DFT results

Compound & Symmetry & System & Method & Remark & Result & lab value \\
\hline
orthorhombic MgAg2 & Cmcm & at 4 GPa & WC & doubtful: it relaxed to a cell whose proportions differ from the given one's by over 8% & density of states within about 0.2 eV of the Fermi energy 0.285 states/eV per atom & - \\
tetragonal MnNbO4 & I-4m2 & - & PBE & - & net spin moment 0.66 Bohr magnetons per atom & - \\
3C-SiC & F-43m & - & EDIP (force field) & - & energy relative to the P63mc (form 1) phase 0.00 meV/atom & - \\
monoclinic RuRhCo2 & Cm & +2% biaxial strain in the (010) plane, other dimensions held & PBE & - & density of states within about 0.2 eV of the Fermi energy 1.373 states/eV per atom; average Fermi velocity 2.611 10⁵ m/s; spin polarization P close to the Fermi level -2.79 %; largest local spin magnetic moment μ_spin 1.539 μB; strain energy 14.96 meV/atom; mean in-plane normal stress in the tension-positive convention 9.492 GPa & - \\
monoclinic PtPdSi2 & Cc & - & PET-OMat-S (machine-learned potential) & - & formation energy -0.60 eV/atom & - \\
TiWC2 & R-3m & on the lattice of ZrWC2 & AM05 & - & density of states within about 0.2 eV of the Fermi energy 0.370 states/eV per atom; average Fermi velocity 5.202 10⁵ m/s & - \\
trigonal VSnSe4 & P-3m1 & - & PBE+D3(BJ) & - & volumetric mass density 6.014 g/cm³; mean nearest-neighbor separation 2.612 angstrom; unit-cell parameter a 3.649 angstrom; unit-cell edge length c 11.63 angstrom; mean bond length between the Se site and its 3 nearest neighbours 2.612 angstrom & - \\
tetragonal RbYCr2O6 & P4/mmm & -1.2% uniaxial strain along [100] & MACE-MPA-0 (machine-learned potential) & - & strain energy 0.875 meV/atom; uniaxial stress (+ tensile, − compressive) -2.016 GPa & - \\
tetragonal copper dialuminide & I4/mmm & - & r2SCAN & - & density of states within about 0.2 eV of the Fermi energy 0.366 states/eV per atom; Voigt–Reuss–Hill shear modulus 26.90 GPa; E_VRH 74.66 GPa; elastic stiffness constant C11 147.6 GPa; elastic stiffness constant C12 106.3 GPa; elastic stiffness constant C13 82.33 GPa & CuAl2 (I4/mcm): shear modulus 41.4 GPa (4.2 K, ultrasonic pulse-echo); CuAl2 (body-centred tetragonal, I4/mcm): Young's modulus 105 GPa \\
tetragonal Ca2ZnO2Cl2 & I4/mmm & - & MACE-MPA-0 (machine-learned potential) & - & mean atomic volume 16.7 A^3/atom & - \\
cubic AlGa3Sb4 & P-43m & -2.4% biaxial strain in the (110) plane & MACE-MPA-0+D3(BJ) (machine-learned potential) & - & strain energy 11.47 meV/atom; mean in-plane normal stress in the tension-positive convention -2.700 GPa & - \\
cubic Sr2MnWO6 & Fm-3m & on the lattice of Sr2CuWO6 & HSEsol & - & largest local spin magnetic moment μ_spin 4.472 μB & unstrained Sr2MnWO6 (P21/c): ordered moment 4.54 μB (for Mn, 2.4 K, neutron powder diffraction) \\